compound, space group, system, theory, remark, result, experimental value
O11 Sc2 Ti4, "C2/m, #12", -, DFT (r2SCAN), -, V/N 11.8 Å³ per atom, -
Cd1 Cu2 Ge1 S2 Se2, "Fmm2, #42", -2.4% biaxial strain parallel to (001), DFT (r2SCAN), -, min. optical phonon freq. at Γ (imag. as negative) 52.09 cm-1, -
Ga1 In1 Se2, "R3m, #160", -, r2SCAN+D3(BJ), -, V/N 26.9 Å³ per atom, -
Ba1 Pb3 Pt1, "I4mm, #107", -, optPBE-vdW, -, ΔEf -0.47 eV atom⁻¹, -
dreyerite (bismuth vanadate), -, -, MACE-MPA-0 (machine-learned potential), -, V/N 14.8 Å³ per atom, volume = 14.63 Å³/atom (diffraction)
α-quartz germanium dioxide, "P3121, #152", uniaxial strain ε = +1.6% along [1-100], HSE06+BSE, -, refractive index at 589 nm including excitonic effects 1.841, "unstrained GeO2 (crystalline, 4-coordinated Ge, P3121): refractive index = 1.708 (at 589 nm, mean over crystal directions if anisotropic)"
Ca1 Cu2 Ni1, "R3m, #160", -, vdW-DF-cx, -, theoretical band-gap energy 0.00 eV, -
Rb1 S2 Y1, "R-3m, #166", 0.5 GPa, DFT (PBEsol), -, min. optical phonon freq. at Γ (imag. as negative) 80.22 cm-1; average κL at 300 K 4.479 W/mK; κ_lat ⊥ c at 300 K 5.044 W/mK; lattice thermal conductivity κL along c at 300 K 3.349 W/mK; Tr(κL)/3 at 300 K with zero isotopic mass variance 4.526 W/mK, -
akimotoite (magnesium metasilicate), -, shear strain of +2.25% between the [11-20] and [0001] directions, hybrid DFT (HSE06), -, min. optical phonon freq. at Γ (imag. as negative) 283.8 cm-1, -
As5 Ga1 In4, "Imm2, #44", "under uniaxial strain of -3% in the [100] direction, other dimensions fixed", DFT (PBEsol), -, min. optical phonon freq. at Γ (imag. as negative) 42.00 cm-1, -
Mo1 S6 Ta1 Ti1, "P3m1, #156", -, rVV10, without LO-TO splitting, top zone-centre optical mode 417 cm-1, -
Cu1 Ga3 In2 O6, "C2/m, #12", +3% biaxial strain parallel to (001), DFT (r2SCAN), -, d_max from O to its first coordination shell 2.231 Å; out-of-plane strain ε⊥ for the (001) orientation -1.119 %, -
Hf2 S3 Se1, "Pm, #6", -, rev-vdW-DF2, -, ΔEf -1.71 eV atom⁻¹, -
4H-germanium, "P63/mmc, #194", "under uniaxial strain of -2.4% in the [11-20] direction, other dimensions fixed", DFT (r2SCAN), -, min. optical phonon freq. at Γ (imag. as negative) 51.06 cm-1, -
VSi2, Fm-3m, -, DFT (LDA), doubtful: it includes the strain energy of another functional's geometry, ΔE (vs. P6422 phase) 775.0 meV per atom, -
Hg1 Se2 Te1 Zn2, "Imm2, #44", -, hybrid DFT (HSE06), -, V/N 27.0 Å³ per atom, -